Q: What does LDA give for YAlO3 in Pnma?
A: The theoretical bandgap energy is 5.68 eV.

In the lab, BiOI (P4/nmm) shows a band gap of 1.7 eV (tetragonal).
Task: estimate the G0W0@HSE06 result for tetragonal BiOI in P4/nmm (on the r2SCAN+rVV10 structure).
Answer: theoretical bandgap energy 2.93 eV

Experimentally, CaAlSiN3 (orthorhombic, Cmc21) has a band gap of 4.91 eV.
Task: estimate the G0W0@r2SCAN result for CaAlSiN₃ (CASN) in Cc (geometry: r2SCAN).
Answer: theoretical bandgap energy 5.77 eV

Task: estimate the PBE0 result for Ag₆Mo₁₀O₃₃ in P1̄ (remark: it relaxed far from the starting structure).
Answer: theoretical bandgap energy 4.30 eV

Q: What does DD-r2SCANH with spin-orbit coupling give for Bi2O2Se in I4/mmm (on the r2SCAN structure)?
A: The theoretical bandgap energy is 0.97 eV.

Measurements on Gd2O3 (Ia-3) find a band gap of 5.3 eV (bixbyite).
Q: What does PBE0 give for cubic gadolinia (geometry: r2SCAN)?
A: The theoretical bandgap energy is 5.87 eV.

Measurements on BN (F-43m) find a band gap of 6.4 eV (zincblende, 300 K, indirect).
Task: estimate the r2SCAN+rVV10 result for BN in F-43m.
Answer: theoretical bandgap energy 4.96 eV

Experimentally, Cu2CdSiS4 (Pmn21) has a band gap of 2.45 eV (orthorhombic).
Q: What does r2SCAN0 give for wurtz-stannite Cu₂CdSiS₄?
A: The theoretical bandgap energy is 3.33 eV.

Q: What does an optimally tuned hybrid give for Ba3Er2P4S16 in Pbcn (on the r2SCAN structure) (remark: 4f levels left out)?
A: The theoretical bandgap energy is 4.25 eV.

Measurements on NaGe3P3 (Pmc21) find an optical gap of 2.06 eV (at an unstated temperature, by diffuse reflectance).
Task: estimate the PBE0 result for NaGe3P3 in Pmc21.
Answer: theoretical bandgap energy 2.50 eV

Experiment gives ThOS (P4/nmm) a band gap of 2.22 eV (single crystal, single-crystal optical absorption).
Task: estimate the LAK result for ThOS (thorium oxysulfide) in P4/nmm.
Answer: theoretical bandgap energy 1.93 eV

Measurements on SrCl2 (Fm-3m) find a band gap of 7.5 eV.
Task: estimate the GGA-PBEsol result for fluorite-type strontium chloride.
Answer: theoretical bandgap energy 5.25 eV

In the lab, ZrNiSn (F-43m) shows a band gap of 0.46 eV (activation of high-temperature resistivity).
Q: What does HSE06, corrected for spin-orbit coupling give for half-Heusler zirconium nickel tin?
A: The theoretical bandgap energy is 0.59 eV.

In experiments on GaP (F-43m), the band gap is 2.35 eV (sphalerite, 298 K).
Task: estimate the CAM-B3LYP result for zinc-blende gallium(III) phosphide in F4̄3m (geometry: r2SCAN).
Answer: theoretical bandgap energy 4.89 eV

Experiment gives Er2CdS4 (Fd-3m) a band gap of 1.8 eV (spinel).
Q: What does SCAN give for Er₂CdS₄ spinel (remark: 4f levels left out)?
A: The theoretical bandgap energy is 1.52 eV.

When Li2GeO3 (Cmc21) is measured, the optical gap is 6.0 eV.
Task: estimate the PBE0 result for Li2GeO3 in Cmc21.
Answer: theoretical bandgap energy 6.45 eV